Crystal  Symmetry  System  Theory  Remark  Result  experimental value
Zr4AgCu  C2/m  +2.25% uniaxial strain along [010], other dimensions held  r2SCAN  -  near-Fermi-level density of states (DOS, window half-width ≈ 0.2 eV) 0.612 states/eV per atom; strain energy per atom 5.159 meV atom⁻¹; uniaxial normal stress (compression negative) 3.624 GPa  -
indium gallium aluminum phosphide (InGa₂Al₃P₆)  P31m, #157  -  PBE  doubtful  CBM effective mass 0.16 m_0  -
titanium palladium silicide (TiPdSi₂)  Pmc2₁, #26  under uniaxial strain of -3.6% in the [001] direction  r2SCAN  -  atomic volume 15 Å³ per atom  -
Co-Ir compound Co₂Ir  I4/mmm, #139  -  PBE  not the ground state; doubtful  near-Fermi-level density of states (DOS, window half-width ≈ 0.2 eV) 1.449 states/eV per atom  -
ordered Zr₀.₅Ti₀.₅O₂  I-4m2, #119  biaxially strained by -1% in the (001) plane  r2SCAN  without LO-TO splitting  ω_max(Γ) 683 1/cm  unstrained Zr0.5Ti0.5O2 (zirconium titanate, Zr/Ti disordered, Pbcn): highest zone-centre phonon = 790 cm⁻¹ (powder, Raman spectroscopy)
NbLi₆AsO₈  P2, #3  -  GLLB-SC  -  calculated minimum direct band gap 5.761 eV  -
rock-salt TiC  Fm-3m, #225  biaxially strained by +1.5% in the (001) plane  GFN1-xTB (tight binding)  -  atomic volume 10 Å³ per atom  unstrained TiC (Fm-3m): volume = 10.13 Å³/atom (diffraction)
indium gallium nitride (InGa₂N₃)  I-4m2, #119  -  PBEsol  -  lattice parameter a 3.282 Å; cell parameter along the c axis 14.07 Å; ρ_calc 6.488 g/cc; average nearest-neighbor distance ⟨d_NN⟩ 1.990 Å; shortest center-to-vertex distance in the N coordination polyhedron 1.960 Å; longest N–neighbour distance in the first coordination sphere 2.133 Å  -